## CdZnGa4O8 (cadmium zinc gallium oxide) (#216), under 10 GPa
DFT (PBEsol) results
remark: without LO-TO splitting
highest zone-center phonon frequency: 788 cm-1

## In2PAs (#115), under +1.2% shear between [110] and [001]
DFT (PBEsol) results
remark: without LO-TO splitting
highest zone-center phonon frequency: 299 cm-1

## Sr2HfGeO6 (#225)
MACE-MPA-0 (machine-learned potential) results
remark: without LO-TO splitting
highest zone-center phonon frequency: 778 cm-1

## thallium antimony sulfide (TlSbS2) (#166)
r2SCAN meta-GGA results
remark: without LO-TO splitting
highest zone-center phonon frequency: 244 cm-1

## MgCd6O7 (magnesium cadmium oxide) (#12)
MACE-MPA-0 (machine-learned potential) results
remark: without LO-TO splitting
highest zone-center phonon frequency: 445 cm-1

## 3R-copper indium oxide, +0.75% (11-20) biaxial strain
DFT (PBE) results
remark: without LO-TO splitting
highest zone-center phonon frequency: 609 cm-1
experimental value: unstrained CuInO2 (3-layer polytype, R-3m): highest zone-centre phonon = 678 cm⁻¹ (powder, Raman)

## rutile titania (#136), uniaxial ε_[100] = +2%, ε_⊥ = 0
DFT (PBEsol) results
remark: without LO-TO splitting
highest zone-center phonon frequency: 769 cm-1
experimental value: unstrained TiO2 (rutile, P42/mnm): highest zone-centre phonon = 24.78 THz, or 826.6 cm⁻¹ (B2g mode, Raman scattering)

## zinc blende gallium(III) phosphide (#216), +2% biaxial strain in (110), no Poisson relaxation
GFN1-xTB (tight binding) results
remark: without LO-TO splitting
highest zone-center phonon frequency: 286 cm-1
experimental value: unstrained GaP (F-43m): highest zone-centre phonon = 364.8 cm⁻¹ (far-infrared ellipsometry)

## YNiBi (F-43m), on the lattice of YPtBi
DFT (PBEsol) results
remark: doubtful: the smearing may have much effect on the result; without LO-TO splitting
highest zone-center phonon frequency: 145 cm-1

## WC-type tantalum monocarbide
DFT (PBE) results
remark: without LO-TO splitting
highest zone-center phonon frequency: 494 cm-1

## Al2AsSb (P3m1), +1% biaxial strain in the (0001) plane
DFT (PBEsol) results
remark: without LO-TO splitting
highest zone-center phonon frequency: 350 cm-1

## Li2AgSb (lithium silver antimonide) (#225)
RPBE results
remark: doubtful: differences from other cells or methods may come from unequal k-meshes, smearings or other settings; without LO-TO splitting
highest zone-center phonon frequency: 310 cm-1